We ran HSE06@PBE on the (11-20) facet of wurtzite CdTe (7.0 Å thick film) and found that its theoretical smallest direct gap is 2.407 eV. When CdTe (P63mc) is measured, the band gap is 1.47 eV (film, UV-Vis absorption).